First-principles data

r²SCAN+D4 predicts that Cl2 H1 Lu1 O1 [C2/m, monoclinic] has a total magnetic moment per atom of 0.0 μB per atom.
HSE06 hybrid DFT predicts that double perovskite strontium zinc tungstate [P2$_1$/c, monoclinic] has a theoretical band gap E$_g$ of 4.6 eV.
r²SCAN+rVV10 gives Cl1 K1 Rb1 [P4/nmm, tetragonal] a crystal density of 1.89 g/cm3, a formation energy with respect to competing phases of 67 meV per atom, a cohesive energy E$_c$ of 2.48 eV atom⁻¹ and a density of states at the Fermi level of 0.29 per eV per atom.
linear response in PBEsol predicts that NaTl3 [Pm-3m] has an electron-phonon coupling constant λ of 1.29.
r²SCAN+rVV10 gives Ba1 Be1 Ge1 Ni2 [Cmcm, orthorhombic] (no spin) a V/N of 21 Å^3/atom.
DFT (PBE) predicts that delafossite copper scandium oxide [R$\bar{3}$m, rhombohedral] has a total magnetic moment per atom of 0.0 μB per atom.
G0W0 with the Bethe-Salpeter equation (from r²SCAN) predicts that Cu1 Li1 O1 [I4/mmm, tetragonal] (remark: estimated for the indirect exciton, with the direct one at 2.06 eV) has a theoretical optical gap E$_{opt}$ from G_0W_0 plus the Bethe-Salpeter equation of 1.30 eV.
r2SCAN meta-GGA predicts that Al1 Na1 Si1 [F$\bar{4}$3m, cubic] has a formation energy of 0.0 eV atom⁻¹.
DFT (PBE) predicts that B2 ZrCo [Pm-3m] has a V/N of 16 Å^3/atom. Measurements on it find a volume of 16.29 Å³/atom (diffraction).
r²SCAN+U predicts that Co1 Mn1 O3 [R$\bar{3}$, rhombohedral] (gap: own, wavelength: 589, thickness: 500) has a theoretical absorption onset offset E$_{onset}$ − E$_g$ of 0.03 eV, a theoretical Kane energy parameter of the lowest vertical band-to-band transition of 0.23 eV, a polarization anisotropy of the absorption onset of 0.14 eV, an α(589 nm) of 11.24 per μm, a theoretical maximum solar cell efficiency for a film 500 nm thick of 30.7 % and a n(589 nm) of 2.95.
the RPA on formation and cohesion (on PBEsol's orbitals) predicts that Ag2 Mg1 Zn1 [Fm$\bar{3}$m, cubic] has a cohesive energy in the random-phase approximation of 2.13 eV atom⁻¹ and a ΔE$_f$^RPA of -0.17 eV atom⁻¹.
DFT (PBE) predicts that Ca1 S8 Zr4 [F$\bar{4}$3m, cubic] has a crystal density of 3.44 g/cm3, a formation energy with respect to competing phases of 80 meV per atom, a cohesive energy E$_c$ of 5.56 eV atom⁻¹ and a density of states at the Fermi level of 0.57 per eV per atom.
DFT (PBE) gives Rb2GeS3 [C2/m] a formation energy of -1.0 eV atom⁻¹.
r2SCAN meta-GGA gives ScNiSi2 [Cmcm] a crystal density of 4.72 g/cm3, a formation energy with respect to competing phases of 97 meV per atom, a cohesive energy E$_c$ of 5.18 eV atom⁻¹ and a density of states at the Fermi level of 0.60 per eV per atom.
r²SCAN+U predicts that MnSO4 [C2221] has a formation energy of -1.8 eV atom⁻¹. In the lab, MnSO4 (Cmcm) shows a formation enthalpy of -254.6 kcal/mol, or -1.8401 eV/atom (298 K, evaluated from literature data).
HSEsol gives Zn4SbPI2 [I-4] a theoretical band gap E$_g$ of 2.3 eV.